Computed values

Within SevenNet-l3i5 (machine-learned potential), NiCuAl3 (P-3m1, no. 164) is found to have an elastic tensor component C44 of 41.57 GPa, a Poisson's ratio ν_H in the Hill approximation of 0.332, a longitudinal sound speed in the polycrystalline material of 6.440 km/s, a shear sound speed (polycrystalline) of 3.231 km/s and a Debye temperature (elastic) of 444.0 K.
Mn (Fm-3m) (at 8 GPa) was studied in PET-OMAD-S (machine-learned potential), where its average volume per atom equals 10 Å^3/atom. Experimentally, Mn (I-43m) at ambient pressure has a volume of 12.21 Å³/atom (298 K, diffraction).
pyrite-type RuTe2 was studied in B3LYP (remark: doubtful: the step to a band edge, which was taken from another method's bands, may not hold here), where its calculated E_g (direct) equals 1.429 eV.
Within PBEsol, Ag (Fm-3m) is found to have an elastic tensor component C44 of 55.38 GPa. Measurements on it find a C44 of 46 GPa (fcc, single crystal).
Pb5CdTe6 (C2/m, no. 12) (ε_[100] = -2%, uniaxial) was studied in PBEsol, where its longest Cd bond length in the first coordination shell equals 3.060 Å and its avg. transverse strain ε_T equals 0.670 %.
InSb3S6 (R3m, no. 160) was studied in PBE+D3(BJ), where its calculated energy band gap equals 0.4 eV.
Within PBEsol, ordered Sn0.5Ge0.5S (P4/mmm, no. 123) is found to have a lowest zone-center optical phonon frequency (negative if imaginary) of -154.5 cm-1.
Within PBE+U, Ag2FeSi2O6 (Fdd2, no. 43) is found to have an average volume per atom of 14 Å^3/atom.
Within PBE+D3, Ga6P5As (P3m1, no. 156) (+1% isotropic strain within the (0001) plane) is found to have a calculated energy band gap of 0.9 eV.
RuCo (R-3m, no. 166) (+2.25% shear, axes [11-20] and [0001]) was studied in PBEsol (remark: not the ground state; doubtful), where its net magnetization equals 0.4 μ_B/atom.
Ti5Mn2Co21 (P-3m1, no. 164) was studied in PBE, where its unit-cell edge length a equals 5.041 Å and its unit-cell parameter c equals 14.39 Å.
InN (ε_[0001] = -0.5%, uniaxial) was studied in HSEsol, where its calculated energy band gap equals 0.7 eV. When unstrained InN (P63mc) is measured, the band gap is 0.7 eV (300 K, direct).
BaSrZrTiO6 (F-43m, no. 216) (+2% isotropic strain within the (001) plane) was studied in rigid-ion Morse (force field), where its average volume per atom equals 14 Å^3/atom.
Within LDA, BiSbSeTe2 (P2_1/m, no. 11) (+2.4% isotropic strain within the (010) plane) (remark: doubtful: the gap is so narrow that the bands may be crossed or inverted) is found to have a calculated E_g (direct) of 0.233 eV.
cubic NbC was studied in PBE (remark: without LO-TO splitting), where its highest phonon wavenumber at q = 0 (without LO–TO splitting) equals 511 cm-1. In experiments on it, the zone-centre TO phonon is 17 THz (zone-centre optical mode, TO and LO not distinguished).
Within PET-OMat-S (machine-learned potential), InSb (+3% isotropic strain within the (001) plane) (remark: without LO-TO splitting) is found to have a highest phonon wavenumber at q = 0 (without LO–TO splitting) of 157 cm-1. Experimentally, unstrained InSb (F-43m) has a highest zone-centre phonon of 184.8 cm⁻¹.